Computed values

Within PET-OMAD-S (machine-learned potential), rhombohedral Co₄GeSi₃ (R3, No. 146) (at p = 1.5 GPa) is found to have a mean atomic volume of 11 Å³/atom.
monoclinic Pb₃Ge₅ (Pm, No. 6) was studied in DFT-PBE, where its mean atomic volume equals 31 Å³/atom.
Within DFT-PBEsol, YZn2Si2 (P-3m1) is found to have a mean atomic volume of 19 Å³/atom.
orthorhombic TaLiO₃ (Pnma, No. 62) was studied in SevenNet-l3i5+D3(BJ) (machine-learned potential), where its mean atomic volume equals 10 Å³/atom. When TaLiO3 (R3c) is measured, the volume is 10.56 Å³/atom (diffraction).
Within DFT-PBEsol, tetragonal HgCdSe₂ (P4̄m2, No. 115) ((001) in-plane biaxial strain of -1%) is found to have a mean atomic volume of 28 Å³/atom.
Cd2SnMgO4 (P4mm) was studied in DFT-PBE, where its mean atomic volume equals 15 Å³/atom.
orthorhombic SnWS₄ (Cmmm, No. 65) was studied in DFT-PBEsol, where its mean atomic volume equals 21 Å³/atom.
orthorhombic perovskite TiBaO₃ (+2% uniaxial strain parallel to [010]) was studied in DFT-PBE, where its mean atomic volume equals 14 Å³/atom. In experiments on unstrained TiBaO3 (Amm2), the volume is 12.87 Å³/atom (diffraction).
tetragonal Sn₂ZrPb₃O₉ (P4/mmm, No. 123) was studied in rSCAN (remark: doubtful: the cell isn't fully relaxed), where its mean atomic volume equals 14 Å³/atom.
Within GFN1-xTB (tight binding), orthorhombic GaB₇N₄P₄ (Pmm2, No. 25) (at p = 2 GPa) is found to have a mean atomic volume of 12 Å³/atom.
Within DFT-PBE, trigonal WMoC₂ (P3m1, No. 156) is found to have a mean atomic volume of 13 Å³/atom.
orthorhombic Li₂MgSiS₄ (Pmn2₁, No. 31) was studied in r2SCAN+D4, where its mean atomic volume equals 20 Å³/atom.
LaYAl2O6 (P-3m1) was studied in MACE-MPA-0+D3(BJ) (machine-learned potential), where its mean atomic volume equals 13 Å³/atom.
tetragonal Sb (I4₁/amd, No. 141) was studied in DFT (r2SCAN), where its mean atomic volume equals 29 Å³/atom. Measurements on Sb (R-3m) find a volume of 30.14 Å³/atom (diffraction).
Within DFT-PBE, Nb4CN3 (P-3m1) (-1.6% biaxial strain in the (11-20) plane) is found to have a mean atomic volume of 11 Å³/atom.
Within PET-OMAD-S (machine-learned potential), tetragonal In₂AsP (P4̄m2, No. 115) is found to have a mean atomic volume of 27 Å³/atom.
tetragonal MnVN (I4₁md, No. 109) (+1.5% uniaxial strain parallel to [100]) was studied in CHGNet 0.3.0 (machine-learned potential), where its mean atomic volume equals 10 Å³/atom.
tetragonal SnSi₂C₃ (I4̄m2, No. 119) ((001) in-plane biaxial strain of +1.2%) was studied in SCAN, where its mean atomic volume equals 12 Å³/atom.
Within DFT (r2SCAN), TiVSi4 (F222) (-2% biaxial strain in the (100) plane) is found to have a mean atomic volume of 13 Å³/atom.
Within DFT-PBE, orthorhombic In₂YN₃ (Immm, No. 71) is found to have a mean atomic volume of 14 Å³/atom.
beta-MoSi₂ was studied in DFT-PBE, where its mean atomic volume equals 14 Å³/atom. In the lab, MoSi2 (I4/mmm) shows a volume of 13.42 Å³/atom (diffraction).
Within PET-MAD-S 1.6 (machine-learned potential), SnC (P3m1) (at 4.5 GPa) is found to have a mean atomic volume of 16 Å³/atom.
Within PBE+D3(BJ), rhombohedral Bi₃Se₄ (R3̄m, No. 166) is found to have a mean atomic volume of 28 Å³/atom. Measurements on it find a volume of 29.67 Å³/atom (diffraction).
Within PET-OMat-S (machine-learned potential), rhombohedral NiCdSe₂ (R3m, No. 160) is found to have a mean atomic volume of 24 Å³/atom.